Simulation summary

HSE gives trigonal CaZn2As2 [P-3m1, no. 164] a calculated Eg of 1.30 eV.

HSE gives orthorhombic Cu3GaTe4 [Pmn21, no. 31] a calculated Eg of 0.00 eV.

G0W0 with spin-orbit coupling gives monoclinic Ag2CdSiTe2Se2 [C2, no. 5] a calculated Eg of 1.59 eV.

HSE predicts that orthorhombic K2CuNbS4 [Fddd, no. 70] has a calculated Eg of 2.99 eV.

HSE predicts that CaTi2SnO6 [Pmn21] has a calculated Eg of 2.17 eV.

DD-RSH-CAM with spin-orbit coupling predicts that tetragonal Cu2GaBS4 [I-4, no. 82] has a calculated Eg of 3.53 eV.

DD-RSH-CAM with spin-orbit coupling gives CuInSeS [Cc] a calculated Eg of 1.33 eV. Experimentally, CuInSeS (alloy, I-42d) has a band gap of 1.2 eV.

r²SCAN gives trigonal ordered Cd0.2Zn0.8Te [P3m1, no. 156] a calculated Eg of 1.40 eV.